DFT results

Q: What does r2SCAN+U give for CoFe3(PO4)4 in Pm, No. 6?
A: The volume is 11.4 Å³/atom.

Task: estimate the r2SCAN+U result for K3Ni5O10 in Cm.
Answer: volume 12.2 Å³/atom

Task: estimate the r2SCAN result for TiO2 in P2/m.
Answer: volume 12.8 Å³/atom
Experimentally, TiO2 (P42/mnm) has a volume of 10.40 Å³/atom (diffraction).

Q: What does r2SCAN give for Pr5OsTl2 in Pbam, No. 55?
A: The volume is 30.9 Å³/atom.